Calculated properties

cadmium sulfide (CdS) (P6₃/mmc), (10-10)-oriented surface, thickness t = 13.2 Å
functional: WC
electron affinity: 5.24 eV
experiment: CdS (P63mc): electron affinity 4.8 eV (single crystal, photoemission)